Simulation summary

formula, symmetry, case, expt., theory, remark, result
Cu2Mo, "P6/mmm, #191", -, -, rSCAN, -, electronic DOS in a window of about ±0.2 eV centered on the Fermi energy 0.866 states/eV per atom; average Fermi velocity 3.016 10⁵ m/s
F3IPdRb2, "Amm2, #38", -, -, DFT-r2SCAN, doubtful, direction-averaged hole mass mh (harmonic mean) 0.962 m₀
Ti2CuAl, P4/mmm, -, -, DFT-PBEsol, doubtful: the cell is unstable against strain in DFT, C11 164.1 GPa; C12 99.20 GPa; C13 114.6 GPa; C33 179.4 GPa; C44 101.0 GPa
Mg3O4Zn, "P3m1, #156", -2% uniaxial strain along [0001], -, BLYP, -, atomic volume 12.5 Å^3/atom
CaO2, "C2/c, #15", -3% biaxial strain in the (001) plane, -, DFT-r2SCAN, -, frequency of the lowest Γ-point optical mode (negative values denote imaginary frequencies) 177.3 cm-1; mean κ_lat (T = 300 K) 17.93 W/(m K); average κL at 300 K (isotopically pure) 18.22 W/(m K)
H4I2MgO2, "C2/m, #12", -, -, DFT-r2SCAN, -, unit-cell parameter a 10.07 Å; cell length b 9.042 Å; c 4.234 Å; calculated density 2.971 g/cm^3; mean nearest-neighbor separation 1.447 Å; β (conventional cell) 114.4 °
Ge2S3Sr, "P-3m1, #164", -, -, QSGW, -, computed direct band gap 1.455 eV
Hg3Se2SnTe2, "Fmm2, #42", -, -, DFT-r2SCAN, -, heat of formation -0.16 eV atom⁻¹
C2GeMo, "P3m1, #156", -, -, DFT-r2SCAN, -, calculated density 6.472 g/cm^3; mean nearest-neighbor separation 1.970 Å; unit-cell parameter a 3.204 Å; c 11.12 Å; average distance from the Ge site to its 4 nearest neighbors 1.974 Å
LiTlCd2F4Cl2, I4mm, at 1 GPa, -, PET-OMat-S (machine-learned potential), -, frequency of the lowest Γ-point optical mode (negative values denote imaginary frequencies) -27.36 cm-1
MgO, "P42/mnm, #136", -, "MgO (rock-salt, Fm-3m): band gap = 7.8 eV (approximate)", DFT-HSE06, -, computed Eg 5.02 eV
Ruddlesden-Popper O4Sr2Ti, -, +1.5% biaxial strain in the (110) plane, "O4Sr2Ti (I4/mmm): thermal conductivity = 2.9 W/(m K) (film, 200 nm, along c, 295 K, time-domain thermoreflectance)", DFT-r2SCAN, -, frequency of the lowest Γ-point optical mode (negative values denote imaginary frequencies) 104.0 cm-1; mean κ_lat (T = 300 K) 5.376 W/(m K); κ_lat ⊥ c at 300 K 6.056 W/(m K); lattice thermal conductivity in the c direction at 300 K 4.014 W/(m K); average κL at 300 K (isotopically pure) 5.393 W/(m K)
CaCuGaLa, "F-43m, #216", -, -, HSEsol, -, atomic volume 24.2 Å^3/atom
ScAlO3, P21/m, +1.5% biaxial strain in the (100) plane, -, rigid-ion Morse (force field), -, E_strained − E_unstrained 4.056 meV atom⁻¹; avg. in-plane stress (+ = tension) 3.685 GPa
As3In5P2, "I-4m2, #119", -, -, PET-OMat-S (machine-learned potential), -, C44 36.70 GPa; Poisson's ratio from the Hill-averaged bulk and shear moduli 0.273; Vickers hardness (empirical model) 4.191 GPa; polycrystalline longitudinal elastic wave velocity vl 4.197 km s⁻¹; shear sound speed (polycrystalline) 2.346 km s⁻¹; θD from elastic constants 255.0 K
LiO6ScSn2, "R3, #146", -, -, DFT-r2SCAN, -, atomic volume 11.5 Å^3/atom